## PtK₂C₂ in P3̄m1, No. 164
CHGNet 0.3.0+D3(BJ) (machine-learned potential) results
cell volume per atom: 23.0 Å³ per atom

## CuAu-ordered Ga2AsSb in P-4m2
r2SCAN results
elastic modulus C33: 100.8 GPa
elastic modulus C44: 49.46 GPa
VRH Poisson's ratio: 0.237
empirical-model Hv: 6.010 GPa
vL (polycrystal): 4.617 km/s
shear sound speed (polycrystalline): 2.710 km/s

## hafnium oxide in P4₂/nmc, No. 137
PBEsol results
crystal density: 10.67 g cm⁻³
unit-cell parameter a: 3.570 Å
c-axis length: 5.141 Å
observed: HfO2 (phase not stated): density 10.2 g/cm³

## Hf4NiBi2 in I4/mcm
PBE results
net spin moment: 0.00 μ_B/atom

## AlIn₂N₂As in Pm, No. 6, +0.8% (010) biaxial strain
PBEsol results
largest N–ligand distance in the first coordination shell: 2.465 Å
lattice strain perpendicular to the (010) planes: -0.729 %

## AlScB₄ in Pmmm, No. 47
PET-OMat-S (machine-learned potential) results
lowest zone-center optical phonon frequency (negative if imaginary): 188.4 cm^-1

## MnCoTe2S2 in Pm
PET-OMat-S (machine-learned potential) results
formation enthalpy: -0.29 eV/atom

## BAlAsSb in Pmm2, No. 25
PET-MAD-S 1.6 (machine-learned potential) results
remark: without LO-TO splitting
top zone-centre optical mode: 564 cm^-1

## GaCr₃ in Pm3̄n, No. 223
r2SCAN results
formation enthalpy: 0.15 eV/atom
observed: formation enthalpy -47.2 kJ/mol, or -0.1223 eV/atom (powder, 298 K, direct synthesis calorimetry)

## Co₂Na₂Si₂O₇ in Ama2, No. 40
r2SCAN results
net spin moment: 0.00 μ_B/atom

## B₂NP in P3m1, No. 156, at 1.5 gigapascals
GFN1-xTB (tight binding) results
D(E) averaged from about 0.4 eV below to about 0.4 eV above EF: 0.199 states/eV per atom

## HoCo4Pb6 in I-42m
PBE results
remark: 4f levels left out
calculated lowest unoccupied minus highest occupied band energy on the Brillouin-zone sampling grid (can exceed the band gap, 0 if smaller than 0.1 eV): 0.00 eV

## Zr₂CSi in Pmmn, No. 59, at 4.5 gigapascals
vdW-DF-cx results
calculated bandgap energy: 0.00 eV

## ZnCd₂CuO₄ in P3m1, No. 156
PW91 results
D(E) averaged from about 0.2 eV below to about 0.2 eV above EF: 0.426 states/eV per atom
degree of spin polarisation around EF: -42.55 %
largest local spin magnetic moment μ_spin: 0.297 μB

## SnZrS₂Se₂ in P3m1, No. 156
GW (G0W0@PBE) results
calculated bandgap energy: 1.18 eV

## tsumoite (bismuth monotelluride)
r2SCAN+D4 results
cell volume per atom: 35.1 Å³ per atom
observed: volume 33.94 Å³/atom (diffraction)